DFT results

r2SCAN+D3(BJ) run on tetragonal bismuth [P4/nmm, #129] (remark: doubtful) finished: atomic volume = 33.8 A^3/atom [expt.: Bi (R-3m): volume 34.99 Å³/atom (4 K, diffraction)]
GGA-PBE run on monoclinic O7ScSi2Y [C2/m, #12], ordered C2 structure with 67% unlike-atom pairs finished: theoretical Eg = 4.52 eV
r²SCAN run on GaPO4 [I-4] finished: atomic volume = 14.9 A^3/atom [expt.: GaPO4 (P3121): volume 12.74 Å³/atom (293 K, diffraction)]
HSE06@PBE run on orthorhombic ordered In0.8Ga0.2P [Imm2, #44] finished: theoretical direct band gap = 1.394 eV [expt.: In0.8Ga0.2P (alloy, F-43m): band gap 1.54 eV (single crystal, 300 K, direct, absorption)]
GGA-PBE run on monoclinic GeO6Si2 [C2, #5], (100) plane strained biaxially by -0.75% finished: atomic volume = 13.5 A^3/atom
GGA-PBEsol run on In8SSe5Te2, ultrathin sheet, uniaxially strained in-plane by +3%, normal to a shortest lattice vector, remaining dimensions unchanged finished: electron affinity (EA) = 4.49 eV
GGA-PBEsol run on hexagonal iridium nickel germanide IrNiGe [P6_3/mmc, #194] finished: E_form = -0.22 eV atom⁻¹
SevenNet-0 (machine-learned potential) run on In2AlGaS6 [P-6m2] finished: Hill-averaged shear modulus GH = 19.61 GPa, aggregate Young's modulus Y (VRH) = 53.90 GPa, c11 = 92.54 GPa, c12 = 71.64 GPa, c13 = 52.11 GPa, c33 = 108.0 GPa